Calculations on W (Im-3m) with DFT-PBEsol yield a DOS at EF of 0.428 states/eV per atom.
In experiments on BP (F-43m), the volume is 11.68 Å³/atom (diffraction). With r²SCAN+rVV10, we obtain for BP (P63/mmc) a cell volume per atom of 16.1 A^3/atom.
Calculations on Li5AgCl6 (C2/m, #12) (+2% biaxial strain in the (010) plane) with HSE06@PBE yield a theoretical band-gap energy of 5.31 eV.
With PET-OMat-S (machine-learned potential), we obtain for Ni2HgSi (P4/mmm, #123) (at 16 GPa) (remark: without LO-TO splitting) a highest phonon wavenumber at q = 0 (without LO–TO splitting) of 362 cm⁻¹.
With DFT-r2SCAN, we obtain for AlBNP (Amm2, #38) a theoretical band-gap energy of 0.00 eV.
Calculations on WZrRuN3 (P-6, #174) (on the lattice of TaZrRuN3) with vdW-DF-C09 yield a theoretical band-gap energy of 0.00 eV.
Calculations on WCoSi (Amm2, #38) (+0.8% uniaxial strain along [010]) with PET-OMAD-S (machine-learned potential) yield an energy relative to the unstrained structure of 0.814 meV per atom and a σ (uniaxial, tension positive) of 2.677 GPa.
Calculations on Pd3AlPb2I2 (Imm2) with DFT (LDA) (remark: doubtful: the k-mesh, or the interpolation on it, may be too coarse) yield a density of states within about 0.2 eV of the Fermi energy of 0.333 states/eV per atom.